Computed values

## ScCd2 (space group P6/mmm), at 3 GPa
r²SCAN results
remark: without LO-TO splitting
ω_max(Γ): 177 cm⁻¹

## TiMoCoNi (space group F-43m)
EAM (force field) results
remark: without LO-TO splitting
ω_max(Γ): 276 cm⁻¹

## δ′-NbN
GGA-PBE results
remark: without LO-TO splitting
ω_max(Γ): 639 cm⁻¹

## Al2NP (space group P3m1), +1% biaxial strain parallel to (0001)
GGA-PBEsol results
remark: without LO-TO splitting
ω_max(Γ): 642 cm⁻¹

## Al3P2As (space group Imm2)
GGA-PBE results
remark: without LO-TO splitting
ω_max(Γ): 422 cm⁻¹

## rutile-type MnF2, +3.6% biaxial strain parallel to (001)
GGA-PBEsol results
remark: not the ground state; without LO-TO splitting
ω_max(Γ): 428 cm⁻¹
measured: unstrained MnF2 (rutile, antiferromagnetic, P42/mnm): highest zone-centre phonon = 480.5 cm⁻¹ (5 K, Raman scattering)

## β-SrCN2 (space group R-3m)
GGA-PBEsol results
remark: without LO-TO splitting
ω_max(Γ): 2045 cm⁻¹

## LiCoSc2 (space group Fm-3m), lattice fixed to that of LiRhSc2
DFT-LDA results
remark: doubtful: differences from other cells or methods may come from unequal k-meshes, smearings or other settings; without LO-TO splitting
ω_max(Γ): 399 cm⁻¹

## NbTa (space group Pm-3m)
GGA-PBE results
remark: without LO-TO splitting
ω_max(Γ): 189 cm⁻¹

## Ni2SSe (space group P-6m2), at 1.5 GPa
PET-MAD-S 1.6 (machine-learned potential) results
remark: without LO-TO splitting
ω_max(Γ): 253 cm⁻¹

## KLaO2 (space group R-3m), lattice fixed to that of KGdO2
GGA-PBEsol results
remark: without LO-TO splitting
ω_max(Γ): 464 cm⁻¹

## TlAu3O2 (space group P-3m1)
MACE-MPA-0 (machine-learned potential) results
remark: doubtful: it relaxed to a cell whose proportions differ from the given one's by over 8%; without LO-TO splitting
ω_max(Γ): 542 cm⁻¹